HSE run on Cs₂SnTeS₂ (C2/m, monoclinic) finished: calculated least direct gap = 2.84 eV
HSEsol run on AgI (P3m1, trigonal) finished: calculated least direct gap = 1.43 eV, density = 5.93 g/cm³, energy above competing phases = 41 meV/atom [observed: AgI (P63mc): band gap 2.8 eV; AgI (iodyrite, hexagonal, P63mc): density 5.684 g/cm³ (298 K, X-ray cell volume)]
r²SCAN+rVV10 run on CoCl2 (Fm-3m) finished: volume = 18.7 Å³/atom [observed: CoCl2 (R-3m): volume 21.09 Å³/atom (diffraction)]
r²SCAN run on CaMg₄GeSb₂ (R3̄m, rhombohedral) finished: volume = 25.8 Å³/atom
r²SCAN+rVV10 run on K2CuBr2Cl2 (I4/mmm) finished: volume = 26.5 Å³/atom
GGA-PBE run on Mo₂PtB₂ (Immm, orthorhombic) finished: magnetic moment = 0.00 μB/atom
r²SCAN+rVV10 run on SrSnS₂ (P2₁/c, monoclinic) finished: energy to give off solid S = 1.07 eV per S atom, mass that the first step gives off as S = 11.9 %
DD-r²SCANH with spin-orbit coupling run on HgBrCl (Pnma, orthorhombic) finished: calculated band gap = 4.45 eV
r²SCAN run on NaLuMo₂O₈ (I4̄, tetragonal) finished: magnetic moment = 0.00 μB/atom
r²SCAN run on O3-NaTiO2 (R-3m) finished: density = 4.02 g/cm³, energy above competing phases = -5 meV/atom, cohesive energy = 5.56 eV/atom
r²SCAN run on K2Li4Te3 (Pnma) finished: shear modulus = 11 GPa, Young's modulus = 29 GPa
r²SCAN run on MnV₂O₆ (P4₂/mnm, tetragonal) finished: density = 4.86 g/cm³, energy above competing phases = 37 meV/atom, cohesive energy = 5.72 eV/atom, states at Fermi level = 0.40 per eV per atom
r²SCAN run on BaNi₃In₄Ga (P6/mmm, hexagonal) finished: formation energy = -0.36 eV/atom
DD-r²SCANH with spin-orbit coupling run on Au₄Br₃Cl (Cmm2, orthorhombic) finished: calculated band gap = 3.06 eV
GGA-PBE run on Hf₂PdSi (Amm2, orthorhombic) finished: formation energy = -0.70 eV/atom
r²SCAN+rVV10 run on Sn₃Ge₂Sb₂Te₈ (P3̄m1, trigonal) finished: formation energy = -0.16 eV/atom
r²SCAN run on SiO2 (I-4) finished: calculated band gap = 6.90 eV [observed: SiO2 (P3121): band gap 8.6 eV (XPS valence edge plus core-level electron energy loss onset)]
r²SCAN run on PbGe₂O₆ (P312, trigonal) finished: shear modulus = 101 GPa, Young's modulus = 261 GPa
r²SCANh run on Ca3(PO4)2 (R-3m) finished: formation energy = -3.15 eV/atom [observed: Ca3(PO4)2 (phase not stated): formation enthalpy -4120.8 kJ/mol, or -3.2853 eV/atom (single crystal, 298 K)]
r²SCAN+U run on NaNiInF6 (P312) finished: formation energy = -2.69 eV/atom
r²SCAN run on SrPtBi (Pnma, orthorhombic) finished: volume = 26.1 Å³/atom
HSE run on AcBiTe (I4/mmm, tetragonal) finished: calculated band gap = 0.00 eV
r²SCAN+U run on CoS₂O₇ (C2, monoclinic) finished: density = 2.95 g/cm³, energy above competing phases = 23 meV/atom
GGA-PBE run on Ba₂BiNbO₆ (R3̄, rhombohedral) finished: formation energy = -2.46 eV/atom